DFT results

r2SCAN+rVV10 predicts that monoclinic Hg3STe2 (Cc) has an E_f of -0.16 eV atom⁻¹. the study of a defect (r2SCAN, against HSE06's band edges) gives interstitial Li in YBiO3 (R3c) a defect formation energy at mid-gap under the most favorable growth conditions of 1.10 eV and an interstitial E_f at E_F = E_g/2 (elemental chemical potential) of -0.86 eV. HSE06+D3 predicts that tetragonal ordered Mg0.2Hg0.8Te (I-4) has a calculated minimum direct energy gap of 0.76 eV, a calculated E_g (with SOC) of 0.47 eV, a volumetric mass density of 7.34 g/cm^3 and an E_compound − E_competing phases of 22 meV/atom. an optimally tuned hybrid predicts that cubic dimagnesium silicide (Fm-3m) has a calculated energy band gap of 0.55 eV. Measurements on it find a band gap of 0.77 eV (extrapolated to 0 K).